Relaxed structures from a DFT study of interstitial Au in Y3Al5O12 (Ia-3d)

They can include metastable forms and reference structures, such as a clean host or a free molecule. Learned potentials proposed many of the starting structures, and made any amorphous part.

A periodic cell (Al40AuO96Y24, charge +2, atomic moments summing to 0.9 μB), relaxed in r2SCAN:
161
Lattice="0 0 -12.0104 0 12.0104 0 12.0104 0 0" pbc="T T T"
Al 9.01 1.507 -12.004
Al 6.003 6.022 -12.001
Y 3.011 7.519 -12.005
Y 9.006 10.519 -12.008
O 5.433 1.788 -11.652
O 11.404 10.226 -11.657
O 6.62 4.23 -11.641
O 0.609 7.793 -11.646
O 1.783 11.63 -11.463
O 7.809 0.373 -11.392
O 4.231 5.659 -11.4
O 10.219 6.398 -11.423
O 9.617 2.642 -10.788
O 2.483 3.401 -10.842
O 8.414 8.643 -10.783
O 3.597 9.39 -10.793
Y 0.004 3.02 -10.516
Al 6.031 2.999 -10.524
Al -0.001 9.011 -10.536
Y 6.022 9.009 -10.514
O 11.623 0.553 -10.236
O 0.372 5.404 -10.235
O 6.382 6.617 -10.207
O 5.695 11.362 -10.221
O 3.526 1.149 -9.722
O 8.634 4.807 -9.608
O 2.621 7.198 -9.588
O 9.386 10.794 -9.584
O 7.223 2.393 -9.371
O 4.834 3.621 -9.382
O 10.796 8.418 -9.394
O 1.221 9.578 -9.395
Y 10.483 6.13 -9.178
Y 1.584 11.87 -9.226
O 1.475 2.163 -9.069
Al 3.12 2.977 -9.098
Y 7.532 0 -9.003
Al 8.962 2.988 -9.039
Al 1.49 5.97 -8.99
Y 4.505 6.007 -9.022
Al 7.499 6.014 -8.982
Al 3.02 8.973 -9.01
Al 8.998 9.029 -8.996
Al 4.564 11.961 -9.011
Al 10.526 12.001 -8.985
O 10.755 3.702 -8.677
O 4.793 8.398 -8.642
O 7.229 9.613 -8.621
O 9.407 1.233 -8.386
O 2.621 4.742 -8.404
O 8.65 7.224 -8.372
O 3.392 10.777 -8.389
O 5.656 0.596 -7.784
O 6.374 5.404 -7.768
O 0.308 6.571 -7.776
O 11.673 11.369 -7.759
Au 0.358 1.961 -7.516
Y 5.983 2.992 -7.508
Y 0.014 8.958 -7.537
Al 5.998 9.017 -7.509
O 3.588 2.603 -7.247
O 8.379 3.376 -7.191
O 2.394 8.628 -7.228
O 9.635 9.372 -7.213
Al 11.019 3.946 -6.989
O 1.734 0.397 -6.566
O 10.138 5.42 -6.569
O 4.199 6.375 -6.629
O 7.781 11.633 -6.593
O 6.59 7.812 -6.373
O 5.382 10.228 -6.377
O 0.559 4.359 -6.277
O 10.935 2.313 -6.174
Al 3.023 1.517 -5.981
Y 2.99 4.513 -6.029
Al 5.947 6.044 -5.997
Al 3.034 7.53 -6.002
Y 8.977 7.528 -5.991
Y 3.05 10.483 -6.008
Al 9.007 10.508 -6.018
Al 5.989 11.999 -6.004
Y 8.859 1.5 -5.9
Al 8.73 4.497 -5.878
Al 0.107 6.122 -5.884
Al 0.004 11.744 -5.911
O 6.561 1.796 -5.617
O 5.373 4.222 -5.642
O 11.364 7.768 -5.634
O 0.644 10.107 -5.621
O 4.199 0.358 -5.408
O 1.827 6.433 -5.359
O 10.234 11.661 -5.44
O 7.692 5.739 -5.346
O 2.376 2.652 -4.793
O 3.62 8.664 -4.794
O 8.406 9.377 -4.802
O 9.419 3.463 -4.681
Al 5.957 3.018 -4.485
Al 11.995 8.946 -4.471
Y 6 9.018 -4.497
Y 0.081 3.027 -4.388
O 0.351 0.588 -4.276
O 11.65 5.437 -4.169
O 5.585 6.639 -4.212
O 6.364 11.41 -4.218
O 8.62 1.219 -3.579
O 3.362 4.79 -3.609
O 9.373 7.223 -3.611
O 2.619 10.794 -3.624
O 4.76 2.377 -3.375
O 1.211 8.378 -3.357
O 10.791 9.62 -3.386
O 7.161 3.633 -3.348
Y 10.485 0.015 -2.976
Al 3.017 3.012 -2.987
Al 8.968 3.03 -2.955
Al 4.485 6.012 -2.993
Y 7.471 6.042 -2.962
Al 10.491 6.017 -2.964
Al 3.001 9.012 -2.996
Al 9.004 9.013 -3.002
Al 1.492 12.008 -3.02
Y 4.498 12.005 -2.987
Al 7.49 12.001 -2.988
Y 1.515 6.017 -2.944
O 10.805 2.419 -2.629
O 1.236 3.617 -2.569
O 7.216 8.414 -2.638
O 4.783 9.623 -2.628
O 2.611 1.219 -2.413
O 3.367 7.234 -2.386
O 8.64 10.796 -2.406
O 9.349 4.819 -2.344
O 6.369 0.609 -1.786
O 5.617 5.422 -1.774
O 11.636 6.625 -1.765
O 0.35 11.426 -1.811
Y 5.991 3.014 -1.494
Al 12.006 3.009 -1.464
Al 6.003 9.018 -1.499
Y 12.005 9.015 -1.501
O 8.397 2.64 -1.201
O 3.642 3.378 -1.235
O 9.609 8.65 -1.223
O 2.393 9.384 -1.224
O 10.215 0.38 -0.624
O 1.802 5.648 -0.612
O 7.779 6.395 -0.597
O 4.234 11.649 -0.609
O 11.403 4.234 -0.357
O 5.399 7.811 -0.361
O 6.632 10.227 -0.377
O 0.594 1.793 -0.343
Al 6.024 0.001 0.001
Al 11.988 0.009 -0.023
Y 3.022 1.517 -0.011
Al 3.044 4.529 -0.037
Y 8.984 4.516 -0.007
Al 0.017 6.012 -0.012
Al 8.992 7.527 -0.015
Al 3.026 10.508 -0.03

A periodic cell (Al40AuO96Y24, charge +4, atomic moments summing to 0.9 μB), relaxed in r2SCAN:
161
Lattice="0 0 -12.0104 0 12.0104 0 12.0104 0 0" pbc="T T T"
Al 3.041 4.514 -12.007
O 5.41 1.789 -11.667
O 6.629 4.215 -11.631
O 0.647 7.804 -11.649
O 11.407 10.229 -11.632
O 7.807 0.362 -11.412
O 4.266 5.658 -11.369
O 10.276 6.382 -11.422
O 1.771 11.671 -11.412
O 9.693 2.538 -10.871
O 2.412 3.38 -10.809
O 8.412 8.481 -10.773
O 3.488 9.415 -10.806
Y 5.633 9.347 -10.591
Y 0.053 3.001 -10.537
Al 6.006 2.988 -10.529
Al 0.093 9.046 -10.528
O 11.644 0.61 -10.222
O 0.378 5.391 -10.221
O 5.635 11.496 -10.216
O 6.538 6.392 -9.936
O 8.912 4.659 -9.826
O 3.371 1.225 -9.614
O 2.6 7.221 -9.606
O 9.361 10.827 -9.573
O 7.239 2.364 -9.388
O 4.785 3.577 -9.399
Al 7.61 7.659 -9.448
O 10.928 8.466 -9.363
O 1.25 9.653 -9.352
Al 9.158 2.882 -9.155
Y 1.506 0.003 -9.01
Al 4.472 0.024 -8.991
Al 10.544 0.032 -8.988
Y 7.511 0.09 -9.04
Al 2.981 2.997 -9.038
Al 1.487 5.997 -9.001
Y 4.411 6.004 -8.997
Y 10.571 5.996 -9.011
Al 2.948 9.004 -8.973
Al 9.387 9.189 -8.855
O 7.132 9.272 -8.76
O 4.727 8.359 -8.684
O 1.235 2.392 -8.647
O 10.821 3.551 -8.64
Au 7.442 5.036 -8.639
O 9.383 1.234 -8.374
O 2.63 4.786 -8.404
O 8.878 7.38 -8.351
O 3.407 10.778 -8.402
O 5.64 0.574 -7.793
O 0.381 6.606 -7.774
O 11.648 11.409 -7.78
Y 5.796 2.81 -7.503
Al 0.028 2.978 -7.506
O 5.927 5.192 -7.469
Al 5.884 8.947 -7.486
Y 0.109 9.003 -7.454
O 8.296 3.66 -7.405
O 3.585 2.627 -7.22
O 2.397 8.65 -7.183
O 9.7 9.464 -7.13
O 7.793 11.621 -6.654
O 1.794 0.369 -6.607
O 10.216 5.657 -6.61
O 4.149 6.412 -6.507
O 11.405 1.778 -6.377
O 0.602 4.218 -6.386
O 6.575 7.758 -6.4
O 5.404 10.212 -6.387
Al 0.018 0.002 -5.993
Al 2.988 1.501 -5.982
Y 9.056 1.472 -5.988
Y 2.915 4.527 -6.025
Al 8.998 4.576 -5.979
Al 11.993 6.006 -5.986
Y 9.048 7.537 -5.952
Y 3.003 10.53 -5.97
Al 6.018 11.974 -5.997
Al 5.908 6.09 -5.851
Al 2.947 7.533 -5.925
Al 9.001 10.541 -5.939
O 6.657 1.808 -5.674
O 11.403 7.796 -5.62
O 0.614 10.233 -5.61
O 5.3 4.227 -5.46
O 4.243 0.389 -5.415
O 7.744 5.661 -5.398
O 1.743 6.379 -5.357
O 10.211 11.679 -5.368
O 9.56 3.355 -4.873
O 2.4 2.651 -4.789
O 3.616 8.662 -4.755
O 8.379 9.381 -4.774
Al 6.054 2.937 -4.46
Y 0.023 2.996 -4.509
Al 0 9.012 -4.486
Y 6.011 9.031 -4.466
O 0.386 0.614 -4.216
O 11.629 5.373 -4.224
O 6.385 11.408 -4.229
O 5.635 6.668 -4.146
O 8.641 1.214 -3.634
O 3.427 4.782 -3.636
O 9.385 7.223 -3.607
O 2.661 10.808 -3.598
O 4.804 2.368 -3.368
O 7.238 3.61 -3.367
O 1.223 8.402 -3.37
O 10.787 9.622 -3.372
Al 1.514 0.006 -3
Y 10.532 0.001 -2.998
Al 3.015 2.993 -3.002
Al 9.011 2.991 -3.026
Y 1.491 6.007 -2.997
Al 4.503 6.018 -2.967
Y 7.525 6.01 -2.995
Al 10.525 6.008 -3.013
Al 3.007 9.015 -2.99
Al 9.015 9.015 -2.996
Y 4.511 12.008 -2.991
Al 7.521 12.008 -3.009
O 10.799 2.42 -2.661
O 1.241 3.625 -2.645
O 7.246 8.382 -2.606
O 4.816 9.585 -2.588
O 2.65 1.22 -2.389
O 9.386 4.787 -2.433
O 3.371 7.212 -2.358
O 8.638 10.793 -2.386
O 6.391 0.615 -1.803
O 5.647 5.404 -1.78
O 11.653 6.614 -1.795
O 0.387 11.398 -1.789
Al 0.017 3.011 -1.524
Y 6.014 3.003 -1.504
Y 0.01 9.018 -1.512
Al 6.048 8.979 -1.471
O 8.409 2.615 -1.247
O 3.637 3.394 -1.224
O 9.621 8.653 -1.213
O 2.386 9.374 -1.231
O 10.223 0.322 -0.641
O 1.815 5.636 -0.593
O 7.808 6.341 -0.586
O 4.229 11.625 -0.586
O 0.603 1.791 -0.39
O 11.431 4.227 -0.389
O 6.626 10.248 -0.365
O 5.484 7.797 -0.231
Al 6.028 0.056 -0.053
Al 9.02 1.464 -0.068
Y 9.096 4.467 -0.103
Al 6.021 5.946 -0.051
Al 9.073 7.454 -0.076
Al 2.936 10.544 -0.053
Al 0.001 0.009 -0.01
Y 3.004 1.514 -0.022
Al 0.028 6.008 -0.006
Y 2.966 7.503 -0.018
Y 9.022 10.502 -0.028

A periodic cell (Al40AuO96Y24, charge +5), relaxed in r2SCAN:
161
Lattice="0 0 -12.0104 0 12.0104 0 12.0104 0 0" pbc="T T T"
Y 3.263 1.464 -11.957
Al 5.989 6.055 -11.996
Al 11.945 6.134 -11.964
Y 2.993 7.541 -11.99
Y 8.837 4.599 -11.851
Y 9.038 10.417 -11.895
Al 5.945 11.83 -11.874
Al 0.196 11.876 -11.945
O 5.499 1.752 -11.697
O 6.581 4.222 -11.636
O 0.615 7.801 -11.644
O 11.416 10.243 -11.639
O 2.021 3.29 -11.351
O 4.209 5.671 -11.366
O 10.187 6.354 -11.408
O 1.907 11.712 -11.439
O 7.694 0.224 -11.323
O 9.829 2.718 -10.859
O 8.405 8.608 -10.779
O 3.606 9.362 -10.801
Al 6.028 2.972 -10.503
Y 6.004 8.946 -10.479
Al 0.003 9.005 -10.492
O 11.66 0.561 -10.294
Y 11.996 2.999 -10.293
O 0.34 5.386 -10.261
O 6.378 6.586 -10.208
O 5.559 11.352 -10.165
O 3.371 1.257 -9.598
O 8.638 4.75 -9.58
O 2.612 7.213 -9.625
O 9.389 10.766 -9.618
O 7.258 2.396 -9.396
O 4.733 3.533 -9.44
O 10.802 8.373 -9.386
O 1.22 9.638 -9.397
Al 1.494 5.985 -9.029
Y 4.494 6.023 -8.969
Al 7.494 5.987 -8.971
Al 2.996 8.999 -8.997
Al 9.008 8.975 -8.978
Y 1.506 11.983 -8.951
Y 7.503 11.97 -8.966
Al 10.517 11.993 -9.04
Al 8.993 2.987 -8.915
Y 10.508 6.017 -8.945
Al 4.482 12.007 -8.948
Al 3.066 2.934 -8.791
O 1.249 2.406 -8.584
O 4.778 8.385 -8.636
O 7.226 9.593 -8.637
O 10.794 3.586 -8.538
O 2.624 4.721 -8.513
O 9.397 1.212 -8.442
O 8.639 7.191 -8.393
O 3.344 10.798 -8.384
O 5.634 0.62 -7.785
O 6.355 5.355 -7.788
O 0.384 6.564 -7.794
O 11.648 11.422 -7.811
Y 6.031 2.994 -7.485
Y 0.006 8.993 -7.501
Al 6.002 8.991 -7.503
Al 0.023 2.993 -7.402
O 8.383 3.356 -7.204
O 2.387 8.629 -7.227
O 9.626 9.347 -7.228
O 3.65 2.62 -7.127
O 1.794 0.374 -6.617
O 10.233 5.626 -6.612
O 4.202 6.352 -6.618
O 7.795 11.629 -6.614
O 6.605 7.768 -6.381
O 5.391 10.213 -6.388
O 11.418 1.771 -6.314
O 0.651 4.204 -6.306
Y 9.034 1.475 -6.039
Al 9.009 4.51 -6.02
Al 0.004 5.989 -5.993
Al 6.006 5.99 -5.997
Al 3.001 7.506 -6.012
Y 9.013 7.497 -5.988
Y 2.993 10.491 -5.997
Al 9.003 10.477 -6.033
Al 0.022 12.004 -6.012
Al 5.989 11.992 -6.021
Al 3.002 1.47 -5.95
Y 3.025 4.51 -5.935
O 6.611 1.762 -5.64
O 5.403 4.202 -5.619
O 11.417 7.772 -5.642
O 0.611 10.22 -5.641
O 4.213 0.34 -5.368
O 7.796 5.623 -5.387
O 1.793 6.374 -5.385
O 10.233 11.605 -5.434
O 9.634 3.367 -4.832
O 3.587 8.633 -4.776
O 8.399 9.376 -4.787
O 2.409 2.602 -4.745
Al 5.994 2.962 -4.519
Al 0.011 8.99 -4.524
Y 5.986 8.975 -4.517
Y 0.051 2.996 -4.412
O 0.395 0.594 -4.198
O 11.643 5.38 -4.195
O 5.63 6.614 -4.218
O 6.319 11.368 -4.23
O 8.624 1.197 -3.673
O 3.403 4.788 -3.606
O 9.39 7.21 -3.584
O 2.623 10.823 -3.551
O 4.802 2.34 -3.355
O 7.187 3.586 -3.36
O 1.213 8.403 -3.365
O 10.803 9.587 -3.384
Al 8.949 3.067 -3.188
Al 7.546 11.921 -3.167
Y 10.515 11.884 -3.176
Y 1.502 6.06 -3.086
Al 3.048 2.98 -3.038
Al 4.496 6.039 -3.005
Y 7.509 6.041 -3.023
Al 10.505 5.972 -2.98
Al 2.998 9.011 -2.993
Al 9 8.976 -3.002
Y 4.488 11.958 -3.027
Al 1.493 0.035 -2.936
O 10.676 2.303 -2.711
O 1.317 3.608 -2.621
O 7.217 8.378 -2.63
O 4.782 9.604 -2.62
O 9.352 4.756 -2.411
O 3.346 7.213 -2.351
O 8.631 10.757 -2.42
O 2.643 1.225 -2.275
O 5.618 5.429 -1.77
O 11.641 6.584 -1.753
O 6.684 0.65 -1.75
O 0.305 11.452 -1.734
Y 5.891 3.179 -1.55
Al 5.998 8.974 -1.502
Y 11.999 8.996 -1.534
O 8.483 2.705 -1.196
O 3.698 3.398 -1.213
O 9.629 8.646 -1.194
O 2.37 9.39 -1.203
O 9.79 0.477 -0.942
Al 0.998 3.589 -0.937
Au 10.459 2.337 -0.756
Al 8.088 1.05 -0.746
O 1.691 5.42 -0.658
O 7.759 6.4 -0.593
O 4.299 11.595 -0.637
O 0.325 1.821 -0.451
O 11.377 4.125 -0.426
O 5.364 7.782 -0.357
O 6.607 10.166 -0.347
Al 3.118 4.538 -0.004
Al 8.995 7.51 -0.014
Al 3.053 10.487 -0.019

A periodic cell (Al20AuO48Y12, charge +2, atomic moments summing to 0.9 μB), relaxed in r2SCAN with forces of up to 0.11 eV/Å left:
81
Lattice="6.0052 6.0052 -6.0052 6.0052 6.0052 6.0052 6.0052 -6.0052 -6.0052" pbc="T T T"
Al 11.898 -0.032 -11.899
O 11.594 0.611 -10.185
Al 10.502 -0.081 -8.997
Al 9.085 2.739 -8.994
O 13.196 2.411 -8.664
O 9.368 1.1 -8.356
Al 11.995 2.997 -7.523
O 8.424 3.401 -7.279
O 7.78 -0.39 -6.616
O 6.571 -4.276 -6.384
O 11.367 1.791 -6.396
O 12.607 4.214 -6.386
Al 11.964 -0.021 -6.054
Al 8.997 -1.488 -5.968
Al 6.03 -0.023 -6.026
Y 8.978 1.47 -5.974
Al 8.987 4.523 -5.996
Y 14.993 4.524 -6.017
O 6.658 1.782 -5.638
O 10.205 -0.35 -5.382
O 7.73 5.605 -5.424
O 13.766 6.365 -5.34
O 8.34 -2.633 -4.813
O 9.566 3.369 -4.812
Y 5.988 -3.001 -4.527
Al 6.01 2.949 -4.463
Y 11.831 3.108 -4.542
O 12.315 0.7 -4.264
O 6.338 -0.597 -4.205
O 11.599 5.384 -4.248
O 8.622 1.222 -3.626
O 15.352 4.75 -3.616
O 9.33 7.217 -3.636
O 7.222 3.6 -3.361
O 13.248 8.383 -3.351
O 4.815 2.37 -3.302
Al 8.969 -2.968 -3.076
Al 10.478 6.014 -3.053
Al 7.51 0.004 -3.016
Y 10.485 0.013 -3.001
Al 8.972 2.985 -3.003
Y 13.469 5.945 -3.004
Y 7.482 5.988 -3.032
Y 4.59 0.009 -2.879
Al 3.106 3.107 -2.871
O 13.223 3.55 -2.702
O 4.72 -2.421 -2.639
O 10.758 2.397 -2.64
O 8.639 -1.199 -2.432
O 2.691 1.345 -2.4
O 9.369 4.788 -2.446
O 11.638 6.588 -1.853
O 6.433 0.6 -1.751
O 5.632 5.357 -1.788
Al 12.018 2.948 -1.529
Y 6.047 3.002 -1.464
Y 11.822 8.871 -1.447
O 9.569 8.719 -1.318
O 8.39 2.628 -1.214
O 3.643 3.418 -1.156
O 4.2 -0.359 -0.604
O 7.774 6.369 -0.646
O 10.14 0.386 -0.517
O 11.435 4.19 -0.402
Al 9.062 7.485 -0.258
Y 9.098 4.508 -0.145
Al 6.011 0.019 0.013
Y 2.954 1.51 -0.003
Al 8.935 1.518 0.039
O 5.408 1.776 0.374
O 6.616 4.237 0.397
O 10.311 6.47 0.362
O 11.264 10.142 0.518
O 9.552 2.673 1.24
O 8.415 8.415 1.154
Al 6.012 2.993 1.505
O 8.826 5.346 1.925
Al 7.987 6.96 2.054
O 4.759 3.573 2.575
Au 7.479 4.964 3.344
O 5.926 5.162 4.47

A periodic cell (Al20AuO48Y12, charge +5), relaxed in HSE06:
81
Lattice="6.0052 6.0052 -6.0052 6.0052 6.0052 6.0052 6.0052 -6.0052 -6.0052" pbc="T T T"
O 11.684 0.58 -10.268
Al 10.531 0.045 -9.023
Al 9.013 3.017 -8.897
O 13.261 2.382 -8.574
O 9.385 1.23 -8.381
Al 12.043 2.975 -7.393
O 8.378 3.395 -7.186
Al 6.959 -2.445 -6.947
O 7.678 -0.575 -6.67
O 11.391 1.791 -6.279
O 12.676 4.149 -6.261
Al 9.103 -1.476 -6.051
Al 12.027 0.068 -5.983
Y 9.046 1.543 -6.005
Al 9.07 4.515 -6.03
Al 6.218 5.878 -5.921
Y 15.081 4.462 -5.781
Al 11.965 5.809 -5.832
O 6.635 1.81 -5.648
O 8.004 -2.728 -5.393
O 10.216 -0.354 -5.405
O 7.932 5.732 -5.423
O 13.711 6.251 -5.301
O 9.639 3.382 -4.825
O 14.443 2.608 -4.711
Al 6.01 2.987 -4.497
Y 12.07 2.948 -4.356
Y 5.99 -3.028 -4.294
O 6.282 -0.628 -4.286
O 12.411 0.584 -4.168
O 11.597 5.342 -4.114
O 8.611 1.219 -3.699
O 15.44 4.79 -3.58
O 9.405 7.266 -3.566
O 4.831 2.335 -3.352
O 7.193 3.645 -3.372
O 13.285 8.426 -3.373
Al 7.537 -0.074 -3.22
Al 8.945 3.085 -3.174
Y 10.504 -0.116 -3.14
Y 4.509 -0.011 -2.955
Al 3.066 2.962 -2.988
Y 7.532 6.041 -2.95
Y 13.524 6.056 -3.024
Al 10.495 5.983 -2.914
Al 9.08 8.925 -2.781
O 8.621 -1.325 -2.677
O 10.656 2.294 -2.68
O 13.349 3.605 -2.609
O 4.81 -2.408 -2.526
O 9.324 4.788 -2.392
O 2.666 1.208 -2.256
O 6.696 0.593 -1.771
O 5.649 5.471 -1.777
O 11.643 6.63 -1.745
Y 5.907 3.219 -1.54
Y 12.043 9.027 -1.51
O 8.481 2.717 -1.189
O 3.73 3.387 -1.215
O 9.668 8.689 -1.093
O 9.747 0.471 -0.948
Au 10.423 2.321 -0.752
Al 8.053 1.065 -0.748
O 4.327 -0.405 -0.623
O 7.786 6.426 -0.58
O 12.269 1.806 -0.455
O 11.319 4.082 -0.465
Al 11.936 6.164 0.032
Y 3.3 1.479 0.08
Al 9.006 7.52 0.05
Y 8.841 4.601 0.192
O 5.544 1.754 0.302
O 6.599 4.244 0.379
O 11.432 10.254 0.394
O 10.191 6.356 0.628
O 9.835 2.707 1.148
Al 6.063 2.973 1.493
O 8.655 4.805 2.482
O 4.781 3.526 2.583
Al 7.502 6.039 3.111
O 6.304 5.424 4.282

A periodic cell (Al20AuO48Y12, charge +4, net moment 1 μB), relaxed in HSE06 with forces of up to 0.17 eV/Å left:
81
Lattice="6.0052 6.0052 -6.0052 6.0052 6.0052 6.0052 6.0052 -6.0052 -6.0052" pbc="T T T"
Al 11.889 0.146 -11.863
O 11.61 0.669 -10.148
Al 10.494 0.054 -8.954
O 13.232 2.378 -8.621
O 9.349 1.253 -8.332
Al 12.046 2.958 -7.472
O 8.249 3.678 -7.42
O 7.798 -0.384 -6.632
O 6.531 -4.228 -6.423
O 12.587 4.248 -6.373
O 11.458 1.793 -6.23
Al 6.019 -0.04 -6.003
Y 8.998 1.458 -5.996
Y 14.875 4.527 -6.049
Al 8.907 4.621 -6.022
Al 9.017 -1.456 -5.934
O 6.686 1.82 -5.703
O 7.709 5.72 -5.397
O 13.728 6.386 -5.372
O 10.232 -0.304 -5.325
O 9.435 3.39 -4.899
O 8.368 -2.621 -4.79
O 14.376 2.495 -4.753
Y 11.604 3.345 -4.586
Y 6.03 -2.966 -4.487
Al 6.171 2.964 -4.493
O 6.353 -0.603 -4.22
O 11.596 5.48 -4.219
O 8.575 1.218 -3.618
O 15.355 4.845 -3.591
O 9.355 7.24 -3.595
Al 13.59 1.67 -3.412
O 4.919 2.488 -3.391
O 13.2 8.372 -3.371
O 7.255 3.666 -3.344
Al 3.131 -3.09 -3.111
Al 8.96 -2.994 -3.018
Y 4.532 0.006 -2.997
Al 7.467 -0.003 -2.999
Al 8.929 2.99 -2.973
Y 7.502 6.024 -2.992
Al 10.461 6.03 -2.994
Y 13.48 6.102 -3.038
Y 10.395 -0.002 -2.949
Al 3.374 3.204 -2.866
O 13.1 3.289 -2.764
O 10.691 2.37 -2.698
O 4.814 -2.465 -2.588
O 8.595 -1.21 -2.381
O 9.388 4.775 -2.422
O 2.874 1.409 -2.344
O 6.355 0.63 -1.791
O 5.624 5.427 -1.776
O 11.629 6.566 -1.793
Y 6.087 3.018 -1.457
Al 11.858 2.967 -1.504
Y 11.778 8.782 -1.528
O 8.372 2.646 -1.198
O 9.562 8.658 -1.194
O 3.705 3.493 -1.138
O 4.186 -0.346 -0.587
O 7.778 6.344 -0.571
O 10.11 0.364 -0.533
O 11.393 4.217 -0.385
Al 5.971 0.075 -0.033
Al 8.929 1.508 0.021
Y 3.028 1.557 0.03
Y 9.052 4.506 -0.048
Al 5.996 5.956 -0.043
Al 9.019 7.461 -0.041
O 5.371 1.815 0.351
O 6.599 4.237 0.402
O 11.328 10.242 0.506
O 10.268 6.407 0.577
O 9.662 2.583 1.182
Al 5.969 3.007 1.499
O 8.873 4.698 2.238
O 6.521 6.386 2.155
O 4.745 3.594 2.621
Au 7.402 5.036 3.41
O 5.904 5.139 4.594

A periodic cell (Al20AuO48Y12, charge +3), relaxed in HSE06 with forces of up to 0.25 eV/Å left:
81
Lattice="6.0052 6.0052 -6.0052 6.0052 6.0052 6.0052 6.0052 -6.0052 -6.0052" pbc="T T T"
O 11.603 0.626 -10.159
Al 10.49 0.042 -8.946
O 13.224 2.369 -8.624
O 9.359 1.26 -8.317
Al 12.055 2.959 -7.461
O 8.25 3.726 -7.463
O 7.793 -0.38 -6.629
O 6.519 -4.249 -6.39
O 12.598 4.24 -6.351
O 11.459 1.797 -6.221
Al 6.016 -0.007 -6.003
Y 8.979 1.458 -5.981
Y 14.954 4.518 -5.985
Al 8.907 4.619 -6.045
Al 9.005 -1.461 -5.928
Al 17.883 6.018 -5.883
O 6.683 1.833 -5.668
O 7.711 5.698 -5.404
O 13.742 6.378 -5.354
O 10.22 -0.307 -5.331
O 9.428 3.39 -4.91
O 8.357 -2.623 -4.783
O 14.411 2.494 -4.739
Y 11.595 3.355 -4.576
Y 6.018 -2.993 -4.495
Al 6.077 3.015 -4.487
O 6.354 -0.602 -4.221
O 11.6 5.488 -4.198
O 8.567 1.222 -3.62
O 9.335 7.235 -3.603
O 15.311 4.847 -3.525
Al 13.586 1.672 -3.425
O 13.232 8.394 -3.374
O 4.909 2.437 -3.318
O 7.229 3.661 -3.337
Al 3.141 -3.089 -3.118
Al 8.957 -2.995 -3.008
Y 4.544 0.015 -2.994
Al 7.471 -0.008 -2.997
Y 10.394 -0.007 -2.969
Al 8.91 2.986 -2.983
Y 7.488 6.01 -3.006
Al 10.462 6.057 -2.976
Y 13.469 6.152 -3.015
Al 3.363 3.194 -2.843
O 13.088 3.268 -2.76
O 10.684 2.372 -2.699
O 4.824 -2.473 -2.576
O 8.596 -1.216 -2.387
O 9.389 4.777 -2.438
O 2.847 1.394 -2.327
O 6.371 0.613 -1.775
O 5.621 5.424 -1.761
O 11.621 6.628 -1.783
Al 11.856 2.935 -1.489
Y 6.088 3.003 -1.444
Y 11.782 8.932 -1.437
O 8.374 2.639 -1.196
O 9.542 8.663 -1.2
O 3.693 3.473 -1.115
O 4.195 -0.343 -0.579
O 7.793 6.336 -0.583
O 10.107 0.341 -0.55
O 11.402 4.222 -0.4
Y 9.082 4.494 -0.066
Al 5.989 0.065 -0.022
Y 3.006 1.548 0.046
Al 8.938 1.488 0.013
Al 6.008 5.961 -0.025
Al 9.023 7.462 -0.048
O 5.383 1.805 0.368
O 6.6 4.227 0.41
O 11.284 10.182 0.491
O 10.272 6.417 0.569
O 9.683 2.553 1.172
Al 5.976 2.998 1.519
O 6.519 6.43 2.025
O 8.961 4.675 2.172
O 4.74 3.581 2.628
Au 7.436 5.084 3.282
O 5.939 5.28 4.432

A periodic cell (Al20AuO48Y12, charge +2, net moment 1 μB), relaxed in HSE06 with forces of up to 0.21 eV/Å left:
81
Lattice="6.0052 6.0052 -6.0052 6.0052 6.0052 6.0052 6.0052 -6.0052 -6.0052" pbc="T T T"
O 11.587 0.569 -10.252
O 13.473 2.154 -9.084
Al 9.02 -2.984 -9.001
Al 10.512 -0.012 -9.003
O 9.401 1.23 -8.403
Au 12.358 1.964 -7.537
O 8.366 3.362 -7.235
Al 11.054 3.957 -7.014
O 7.8 -0.368 -6.624
O 10.156 5.408 -6.594
O 6.575 -4.198 -6.37
O 12.607 4.345 -6.314
O 10.952 2.332 -6.193
Al 9.047 -1.486 -6.077
Y 15.008 4.515 -6.056
Y 8.87 1.508 -5.915
Al 8.745 4.479 -5.947
O 6.566 1.789 -5.648
O 10.244 -0.33 -5.455
O 7.692 5.719 -5.442
O 13.862 6.418 -5.367
O 8.492 -2.623 -4.879
O 14.404 2.652 -4.812
O 9.365 3.461 -4.704
Y 6.008 -2.988 -4.531
Al 5.955 3.01 -4.536
Y 12.131 3.017 -4.414
O 6.364 -0.606 -4.255
O 12.368 0.579 -4.282
O 11.716 5.375 -4.188
O 9.518 7.134 -3.753
O 8.611 1.183 -3.58
O 15.384 4.78 -3.598
O 4.762 2.377 -3.412
O 7.147 3.589 -3.371
O 13.225 8.363 -3.373
Y 4.466 0.103 -3.185
Y 7.56 5.867 -3.199
Al 7.478 -0.054 -2.997
Y 10.486 0.001 -3.015
Al 8.985 2.981 -2.978
Al 10.548 5.954 -2.999
Y 13.55 6.005 -2.958
O 4.763 -2.318 -2.687
O 10.81 2.406 -2.673
O 13.258 3.602 -2.578
O 8.633 -1.269 -2.438
O 2.627 1.207 -2.408
O 9.368 4.791 -2.349
O 6.302 0.546 -1.795
O 5.66 5.39 -1.765
O 11.654 6.603 -1.789
Y 6.001 2.941 -1.546
Al 11.996 3.007 -1.498
Y 11.982 8.989 -1.526
O 9.588 8.614 -1.274
O 8.398 2.618 -1.226
O 3.668 3.358 -1.244
O 10.197 0.366 -0.668
O 7.718 6.427 -0.584
O 11.386 4.223 -0.383
Al 11.936 0.034 -0.04
Y 2.994 1.519 -0.021
Al 9.046 1.517 -0.011
Y 9.038 4.475 -0.034
Al 12.012 5.99 -0.038
Al 9.017 7.532 -0.019
Al 6.141 0.103 0.104
Al 6.014 5.739 0.083
O 5.396 1.748 0.334
O 11.376 10.214 0.317
O 6.655 4.102 0.355
O 10.194 6.37 0.557
O 9.633 2.661 1.192
Al 6.018 2.921 1.494
O 8.624 4.797 2.359
O 4.832 3.608 2.59
Al 3.112 2.967 2.888
Al 8.965 2.983 2.955
Al 7.492 5.998 2.988
O 6.347 5.413 4.186
